Simulation summary

Within r2SCAN+D3(BJ), AlS (C2/m) is found to have a density of 2.255 g/cc, a mean nearest-neighbour (NN) spacing of 2.299 Å, a lattice parameter a of 15.93 Å, a lattice parameter b of 3.592 Å and a mean interatomic distance between aluminum and its 4 nearest neighbouring atoms of 2.370 Å.

Within r2SCAN+D3(BJ), InGeTe3 (P-31m) is found to have a lattice parameter a of 7.144 Å, a c-axis lattice parameter of 7.227 Å, a density of 5.928 g/cc, a mean nearest-neighbour (NN) spacing of 2.628 Å and a mean interatomic distance between indium and its 6 nearest neighbouring atoms of 3.012 Å.

The (100) surface of GaAl₂BN₄ (I4̄) (4.2 Å thick) was studied in r2SCAN, where its mean nearest-neighbour (NN) spacing equals 1.703 Å, its vertical distance between the film's topmost and bottommost nuclei equals 2.902 Å and its minimum nearest-neighbour distance equals 1.462 Å.

A neutral hydrogen interstitial defect (Hᵢ) in Ir₂Ga (P2/m) (supercell of 24 atoms, under gallium-rich conditions) was studied in HSE06 (remark: doubtful: it includes the strain energy of another functional's geometry), where its ΔEf equals 0.51 eV.

A (110) surface slab of Sc₂RuSn (~9 Å thick, indexed on the ordered crystal's axes, outermost Ru replaced by Fe) was studied in r2SCAN, where its magnetic moment equals 0.21 μB/atom.

Within HSE06, AuCu₂NiSn₂ (C2/m) (remark: doubtful: it includes the strain energy of another functional's geometry) is found to have a formation enthalpy of -0.11 eV per atom.

Neutral titanium on the tellurium site (TiTe) in TiPd₉Te₂ (P4/mmm) (supercell size: 24 atoms) was studied in MGGAC, where its density of states within about 0.4 eV of the Fermi energy equals 0.599 states/eV per atom.

Within optB88-vdW, niobium-site hafnium (HfNb) in Nb₆RhAu (Pm3̄) (1-in-24 replacement) (remark: doubtful: it includes the strain energy of another functional's geometry) is found to have a ΔE_sub of -0.40 eV.

Within r2SCAN, zinc-site copper (CuZn) in PbSn₂ZnS₄ (P1) (1-in-4 replacement) is found to have a lattice parameter a of 3.957 Å, a lattice parameter b of 6.830 Å, a c-axis lattice parameter of 7.946 Å, a mean dopant–neighbour distance over the 4 closest atoms of 2.331 Å and a relative change in volume per atom of -1.825 %.

Lu substituting for Hf (site 2 of 2) in Hf3N4 (C2/m) (1 in 12) was studied in HSE06, where its computed largest energy gap near the Fermi level equals 1.624 eV, its computed electronic gap between occupied and empty levels equals 0.000 eV and its maximum spin magnetic moment on a single atom equals 0.110 Bohr magnetons. When undoped Hf3N4 (I-43d) is measured, the band gap is 1.8 eV (at an unstated temperature, by x-ray absorption and emission).

InRhBr₆ (C2) was studied in r2SCAN+rVV10 (remark: doubtful: it includes the strain energy of another functional's geometry), where its formation enthalpy equals -1.01 eV per atom.

Within rev-vdW-DF2, the (11-20) surface of Ba2PtGa (R3m) (6.7 Å film) (remark: doubtful: it includes the strain energy of another functional's geometry) is found to have a surface energy per unit area of 0.58 J/m^2.

Sn substituting for P (site 4 of 4) in InAl2BP4 (Pm) (1 in 16) was studied in HSE06 (remark: doubtful: it includes the strain energy of another functional's geometry), where its ΔE_sub equals 0.97 eV.

Oxygen-site arsenic (AsO) in BaSrCa₂Sb₂O (I4mm) (1-in-5 replacement) was studied in HSE06, where its computed largest energy gap near the Fermi level equals 1.027 eV and its computed electronic gap between occupied and empty levels equals 0.000 eV.

The (112̄0) surface of Pt₂SnBi (P6̄m2) (10.6 Å thick) was studied in r2SCAN+SOC, where its computed bandgap energy equals 0.00 eV.

Within mBEEF, Rb2MgCl2I2 (I4/mmm) (remark: doubtful: it includes the strain energy of another functional's geometry) is found to have a formation enthalpy of -1.92 eV per atom.